| crystal | space group | case | method | remark | result | measured |
|---|---|---|---|---|---|---|
| tetragonal Sc$_3$Cu$_2$Al (101) surface | P4/mmm, No. 123 | 9.2 Å thick film | WC | - | density of states within about 0.2 eV of the Fermi energy 1.179 states/eV per atom | - |
| CaAg2Ga | R-3m | - | PET-OMat-S (machine-learned potential) | without LO-TO splitting | highest Γ-point phonon frequency 180 cm-1 | - |
| orthorhombic ScNiSn (100) surface | Pnma, No. 62 | 6.6 Å thick film | r2SCAN | - | density of states within about 0.2 eV of the Fermi energy 0.548 states/eV per atom | - |
| rhombohedral FeCo$_3$N | R$\bar{3}$m, No. 166 | - | PBEsol | - | density of states within about 0.4 eV of the Fermi energy 0.903 states/eV per atom; spin polarization near the Fermi level -65.15 %; largest on-site spin moment 3.035 μ_B | - |
| In5AlAs2Sb4 | Pmm2 | neutral In-on-Sb antisite (site 4 of 4), 24-atom cell, from the pure elements | r2SCAN | doubtful: it includes the strain energy of another functional's geometry | ΔE$_f$ -0.06 eV | - |
| AgIn5 | P4/mmm | (110) surface, 9.2 Å film | HSE06 | - | vacuum work function 3.98 eV | - |
| orthorhombic Pd$_2$Cu$_7$Al$_2$Sn | Imm2, No. 44 | - | PET-OMat-S (machine-learned potential) | - | isotropic aggregate V$_S$ 2.010 km s⁻¹; Debye characteristic temperature from elastic data 282.6 K | - |
| monoclinic Sc$_4$STe$_5$ | C2/m, No. 12 | - | HSE03 | - | calculated band gap 0.00 eV | - |
| triclinic Hg$_3$As$_2$Cl$_2$ | P$\bar{1}$, No. 2 | - | HSE06+D3(BJ) | - | calculated width of the largest electronic gap close to E$_F$ 1.384 eV; calculated energy gap between occupied and unoccupied states 1.384 eV | - |
| NbAu2Ag | P4/mmm | (110) surface, 6.1 Å film | r2SCAN | - | surface energy σ 1.46 J m-2 | - |
| tetragonal NbMo$_4$ (101) surface | I4/m, No. 87 | 8.6 Å thick film | PBEsol | - | surface energy σ 3.36 J m-2 | - |
| V2WRh | P4/mmm | (110) surface, 4.3 Å film | r2SCAN+SOC | - | vacuum work function 4.52 eV | - |
| W2MoSe2Te4 | P3m1 | neutral Mo vacancy, 36-atom cell | rev-vdW-DF2 | - | calculated energy gap between occupied and unoccupied states 0.000 eV | - |
| Tl4ZnHgSn2S8 | P2 | - | SCAN+rVV10 | doubtful: it includes the strain energy of another functional's geometry | energy of mixing ΔE$_{mix}$ (reference states: Tl$_2$HgSnS$_4$ and Tl$_2$ZnSnS$_4$, both in space group C2) 17.54 meV per atom | - |
| tetragonal Sc$_2$ZnAl | P4/mmm, No. 123 | Y at the Sc position, 12.5% Y substitution | r2SCAN | - | a-axis lattice constant 3.357 angstrom; cell parameter along the c axis 6.884 angstrom; doped-site bond distance d$_{avg}$, averaged over the 14 nearest neighbours 3.182 angstrom; volumetric strain based on volume per atom 2.547 % | - |
| Au2In | I4/mcm | (101) surface, 6.8 Å film | GAM | - | density of states within about 0.2 eV of the Fermi energy 0.294 states/eV per atom | - |
| W₃ReSe₈ | No. 44 | sulfur on the selenium site (site 4 of 4), 1 in every 16 substituted | rVV10 | - | energy of substitution -0.70 eV | - |
| orthorhombic Ti$_4$C$_3$O | Cmmm, No. 65 | Ge at the C position (site 2 of 2), 1 of 12 replaced | HSE06 | - | energy of substitution 4.24 eV | - |
| tetragonal WFePt$_2$ | P4/mmm, No. 123 | - | HSE06 | - | total magnetic moment per atom 0.89 μB/atom | - |
| Pt2AgSe4 | P2/m | Br substituting for Se (next to 1 Ag and 3 Pt), 1 in 16 | PBEsol | - | energy of substitution 0.74 eV | - |
| trigonal Pd$_2$Si | P31m, No. 157 | - | HSE12 | - | density of states within about 0.4 eV of the Fermi energy 0.163 states/eV per atom | - |
| trigonal In$_2$Ga$_2$SSe$_3$ | P3m1, No. 156 | neutral In vacancy (next to 1 In and 3 Se), simulation box of 32 atoms | r2SCAN+D3(BJ) | doubtful: the moment doesn't fit the electron count, so bands are partly filled on this k-mesh | net magnetic moment of the simulation cell (spin only) 0.780 μ_B; largest on-site spin moment 0.171 μ_B | - |
| La5AgSn2 | I4/mmm | - | HSE06 | - | density of states within about 0.4 eV of the Fermi energy 0.882 states/eV per atom | - |
| cubic NbB | Fm$\bar{3}$m, No. 225 | - | r2SCAN | - | average volume per atom 12.2 A^3/atom | NbB (Cmcm): volume = 11.39 Å³/atom (diffraction) |
| trigonal KBaVF$_6$ | P3m1, No. 156 | - | PBEsol+DMFT | - | largest paramagnetic-state d-shell local moment at long times 1.964 μ_B; max. d-shell μ$_{inst}$ 2.081 μ_B | - |
| Li2ZnSi | P63/mmc | (0001) surface, 8.1 Å film | MS-PBEl | - | density of states within about 0.2 eV of the Fermi energy 0.105 states/eV per atom | - |
| L12 Fe$_3$Al | Pm$\bar{3}$m, No. 221 | - | PBEsol+DMFT | - | calculated band gap 0.00 eV | Fe3Al (Fm-3m): band gap = 0 eV (metallic, no gap) |
| orthorhombic RbVO$_3$ (010) surface | Pbcm, No. 57 | 17.0 Å thick film | mBEEF | - | EA 3.50 eV | - |
| orthorhombic Cr$_3$Pt$_3$Au$_2$ | Cmmm, No. 65 | - | HSE06 | not the ground state | total magnetic moment per atom 1.54 μB/atom | - |
| monoclinic Sc$_3$InHf$_2$N$_6$ | Pm, No. 6 | neutral Hf vacancy (site 2 of 2), simulation box of 24 atoms | PBEsol | - | density of states within about 0.4 eV of the Fermi energy 0.011 states/eV per atom | - |
| PdGa4Al | I4/mcm | neutral Ga-on-Al antisite, 24-atom cell, from the pure elements | r2SCAN | - | ΔE$_f$ 0.25 eV | - |
| monoclinic TiTa$_2$Nb$_2$ (100) surface | C2/m, No. 12 | 20.0 Å thick film | LDA | - | vacuum work function 3.65 eV | - |